* hcp Ho (P63/mmc): vdW-DF-cx cell volume per atom 29.7 Å^3/atom; vs expt.: volume 31.12 Å³/atom (diffraction)
* zinc-blende HgTe: BEEF-vdW C33 37.4 GPa, C44 16.3 GPa, C66 16.3 GPa; vs expt.: C44 20.4 GPa (single crystal, 290 K)
* MgTe2O5 (Pbcn): r2SCAN0 static relative permittivity 13.7; vs expt.: static permittivity 10.5 (ceramic, at 5.3 GHz)
* LiAlSi2O6 (C2/c): r2SCAN ΔH_f -3.03 eV atom⁻¹; vs expt.: formation enthalpy -3047 kJ/mol (α-spodumene, 298 K)